When Hf4C (space group Pm-3m, no. 221) is calculated with LDA, the volume is 18 Å³/atom. When A15 Ta3Ge (space group Pm-3n) is calculated with GGA-PBEsol, the volume is 17 Å³/atom. We ran GGA-PBEsol on KRbCu2C4 (space group P4/mmm) (2 + 2 superlattice) and found that its volume is 23 Å³/atom. We ran GGA-PBEsol on HfZrFe7 (space group Cm) (1 + 1 superlattice) and found that its volume is 13 Å³/atom. When Ti (space group Im-3m) is calculated with HSE06, the volume is 17 Å³/atom. Experiment gives it a volume of 17.68 Å³/atom (298 K, diffraction). When anatase-type ZrO2 is calculated with WC, the volume is 14 Å³/atom. Measurements on ZrO2 (P21/c) find a volume of 11.70 Å³/atom (diffraction). We ran HSE06 on ZrSnO4 (space group Cmmm, no. 65) (1 + 1 superlattice) and found that its volume is 12 Å³/atom. When rhombohedral BaTiO3 (space group R3m, no. 160) is calculated with HSE06, the volume is 13 Å³/atom. In the lab, BaTiO3 (R3m) shows a volume of 12.84 Å³/atom (diffraction).